DFT results

At the r2SCAN0 level, KGaSnSe4 in I222 shows a computed bandgap of 3.74 eV. As measured, KGaSnSe4 (γ, cubic, Pa-3) has a band gap of 2.1 eV.

According to r2SCAN, L12 Fe3Pt has an E_form of -0.15 eV atom⁻¹.

According to r2SCAN, NiO (nickel monoxide) in Fm-3m has a bulk modulus K of 219 GPa. When NiO (Fm-3m) is measured, the bulk modulus is 196 GPa (NaCl type).

According to RPA, CsCl-type IrAl (r2SCAN-optimized structure) has an E_form of -0.99 eV atom⁻¹. As measured, it has a formation enthalpy of -185.5 kJ/mol (powder, direct synthesis calorimetry).

According to r2SCAN, brucite magnesium dihydroxide in P-3m1 has a computed smallest direct gap of 5.18 eV.

According to PBE0, RbFeMo2O8 in P-3m1 has an E_form of -2.00 eV atom⁻¹.

At the HSEsol level, ZnWO4 (zinc tungsten oxide) in P2/c shows an E_form of -2.02 eV atom⁻¹. In experiments on it, the formation enthalpy is -294.6 kcal/mol (sanmartinite, 298 K).

According to RPBE, D019 Mn3Ge has a spin moment at the Mn site of 2.06 μ_B. Experiment gives Mn3Ge (P63/mmc) an ordered moment of 2.2 μB (for Mn, give or take 0.1, at 10 K, by polarised neutron diffraction, on a single crystal).